First-principles data

SnWS2Se2 in P3m1, #156 by PBE+D3(BJ) → D_calc 6.985 g/cm³, mean NN distance 2.551 Å, a-axis length 3.422 Å, length of lattice vector c 12.30 Å, W-site bond length averaged over the 6 nearest neighbours 2.518 Å
Si2GeO6 in C222, -0.8% biaxial strain in the (001) plane by HSE06@PBE → calculated energy gap 6.41 eV
Li4GeCO6 in C2 by r²SCAN (remark: doubtful) → electron effective mass 1.30 mₑ
Cd2SeTe in P3m1, #156, -1.5% equibiaxial strain in (11-20) by PET-MAD-S 1.6 (machine-learned potential) (remark: without LO-TO splitting) → highest optical phonon frequency at Γ 174 cm⁻¹
alpha-KHF2 in I4/mcm, +1.5% uniaxial strain along [100] by GGA-PBE → static relative permittivity 6.7
MgGeN2 in P3m1 by GGA-PBEsol → a-axis length 3.213 Å, length of lattice vector c 5.383 Å, D_calc 4.311 g/cm³, mean NN distance 1.884 Å [lab value: MgGeN2 (Pna21): density 4.41 g/cm³ (X-ray density, X-ray powder diffraction)]
Ni3B in Pnma, +2.4% uniaxial strain along [010] by r²SCAN → volume per atom 9.2 Å³ per atom [lab value: unstrained Ni3B (Pnma): volume 9.48 Å³/atom (293 K, diffraction)]
rutile NiF2 in P42/mnm by GGA-PBE → harmonic mean of the directional hole effective masses 5.744 mₑ, largest atomic spin magnetic moment 1.640 Bohr magnetons [lab value: ordered moment 2 μB (rutile, for Ni)]
muriate of potash by revPBE → ν (Hill average) 0.247, polycrystalline P-wave velocity 3.665 km s⁻¹, transverse wave speed c_T in a polycrystalline solid 2.125 km s⁻¹, Debye temperature Θ_D from the average sound velocity 214.7 K [lab value: Poisson's ratio 0.29 (rocksalt), longitudinal speed of sound 3.88 km/s (sylvite, isotropic polycrystal average), transverse speed of sound 2.182 km/s (rock salt, 298 K, Hill average from single-crystal elastic constants, ultrasonic pulse), Debye temperature 227 K (from elastic constants)]
InGa2P2As in P3m1, #156, pressure: 6 GPa by PET-OMat-S (machine-learned potential) → volume per atom 21.8 Å³ per atom
sidorenkite (Na3MnCPO7), [001] axis strained uniaxially by +2% by GGA-PBEsol (remark: doubtful) → harmonic mean of the directional hole effective masses 1.992 mₑ
Sr2InTaO6 in C2/m, #12 by r²SCAN → a-axis length 9.941 Å, lattice constant b 5.755 Å, length of lattice vector c 5.795 Å, D_calc 6.966 g/cm³, mean NN distance 2.109 Å, ∠(a, c) of the conventional cell 125.4 °
W2Se3Te in P-3m1, #164 by PBE+D3(BJ) → formation energy from the elements -0.42 eV atom⁻¹
MnIrPt4Al2 in R-3m, #166 by GGA-PBEsol → volume per atom 14.5 Å³ per atom
SrCd3O4 in R-3m, #166 by GGA-PBE → formation energy from the elements -1.65 eV atom⁻¹
Zr2NTe in P4/mmm, #123 by SevenNet-0 (machine-learned potential) → G_VRH 60.20 GPa, polycrystalline Young's modulus (Hill) 158.4 GPa, C11 196.3 GPa, C12 145.0 GPa, C13 60.80 GPa, C33 370.6 GPa
ScVZn2 in P4/mmm, #123, spin-unpolarized by GGA-PBEsol → volume per atom 15.4 Å³ per atom
hexagonal lanthanum sesquioxide, [1-100] axis strained uniaxially by -0.75% by MACE-MPA-0 (machine-learned potential) → strain-induced change in total energy 0.166 meV per atom, applied uniaxial stress (σ > 0 for tension) -0.438 GPa
PbGe3O8 in Cmmm, #65 by GGA-PBE → bulk modulus 168 GPa
Mo2Pt4NiSi5 in Pm, #6, [001] axis strained uniaxially by +1% by PET-OMat-S (machine-learned potential) → strain-induced change in total energy 0.877 meV per atom, applied uniaxial stress (σ > 0 for tension) 1.827 GPa
HfGe4SiN8 in R3m, #160, -1.6% equibiaxial strain in (10-10) by HSE06@PBE → calculated lowest direct band-gap energy E_dir 3.254 eV
mercury(II) sulfide in P63mc, #186, +0.75% equibiaxial strain in (0001) by WC → strain-induced change in total energy 0.814 meV per atom, ⟨σ_∥⟩ (tension positive) 0.656 GPa
TaGe in P63/mmc, #194, pressure: 4.5 GPa by GGA-PBE → volume per atom 16.6 Å³ per atom
Ga2BAl3N6 in P31m, #157, (0001) biaxial strain, ε_∥ = +2%, ε_⊥ = 0 by PET-OMAD-S (machine-learned potential) → strain-induced change in total energy 12.76 meV per atom, ⟨σ_∥⟩ (tension positive) 9.818 GPa
Ga3AlN2P2 in P3m1, #156, +1% equibiaxial strain in (11-20) by GGA-PBEsol → a-axis length 3.521 Å, length of lattice vector c 11.77 Å, D_calc 4.325 g/cm³, mean NN distance 2.053 Å, shortest P–neighbor distance in the first coordination shell 2.260 Å, longest P bond length in the first coordination shell 2.369 Å
In4As3P in P-43m by PBE+D3 → bulk modulus 56 GPa
Co2NiSi6 in I4/mmm, #139, [100] axis strained uniaxially by +1% by GGA-PBE (remark: without LO-TO splitting) → highest optical phonon frequency at Γ 400 cm⁻¹
PbZrO3 in P4mm by HSE03 → calculated energy gap 3.07 eV
B3P2As in P3m1 by LDA → calculated energy gap 1.07 eV
CuInSi in I4mm, #107 by GGA-PBE (remark: doubtful) → Fermi velocity averaged over the Fermi surface 10.28 10⁵ m/s
rock-salt vanadium(IV) carbide in Fm-3m, #225 by r²SCAN (remark: without LO-TO splitting) → highest optical phonon frequency at Γ 535 cm⁻¹
ScSbSeTe2, two-dimensional structure by GGA-PBE (remark: without LO-TO splitting) → highest optical phonon frequency at Γ 238 cm⁻¹